formula & space group & system & method & remark & ω$_{max}$(Γ) [1/cm] & measured \\
\hline
hafnium niobium carbide (HfNbC$_{2}$) & I4$_{1}$/amd, No. 141 & - & PET-OMAD-S (machine-learned potential) & without LO-TO splitting & 610 & - \\
intermetallic TaRhAl$_{2}$ & P4/mmm, No. 123 & - & r2SCAN & without LO-TO splitting & 366 & - \\
zinc oxide & - & -0.8% equibiaxial strain in (0001) & PBEsol & without LO-TO splitting & 544 & unstrained ZnO (P63mc): highest zone-centre phonon 551.7 cm⁻¹ (single crystal, 10 K, inelastic neutron scattering) \\
Cu2O & Pn-3m & - & rigid-ion Morse (force field) & without LO-TO splitting & 706 & highest zone-centre phonon 605 cm⁻¹ (cuprite, single crystal, infrared reflectance with Kramers-Kronig transformation) \\